First-principles data

[HSEsol] tetragonal Au₄Ti (#87), -2% biaxial strain in the (001) plane: atomic volume = 16.2 Å³/atom
[optB88-vdW] 1T-niobium(IV) selenide, +2.4% uniaxial strain along [11-20]: atomic volume = 22.9 Å³/atom [measured: unstrained NbSe2 (P-6m2): volume 22.24 Å³/atom (diffraction)]